Compound, Space group, Functional, Volume [Å³ per atom], experimental value
BeZn₃S₃Te, No. 160, SevenNet-l3i5 (machine-learned potential), 21.0, -
alpha-PtO₂, No. 164, PBE+D3(BJ), 11.8, -
ordered PbSe₀.₂Te₀.₈, No. 166, PBEsol, 32.4, -
Ta3NbS8, P-3m1, r2SCAN+D3(BJ), 19.4, -
ordered In₀.₅Ga₀.₅As₀.₅Sb₀.₅, No. 160, PET-OMat-S (machine-learned potential), 29.8, -
WC-type MoN, P-6m2, PET-OMAD-S (machine-learned potential), 9.9, MoN (P63mc): volume = 10.01 Å³/atom (diffraction)
Ca₂ZnN₂, No. 139, PET-OMat-S (machine-learned potential), 16.4, volume = 16.26 Å³/atom (diffraction)
ordered GaAl₀.₅In₀.₅O₃, No. 146, PBEsol, 10.0, -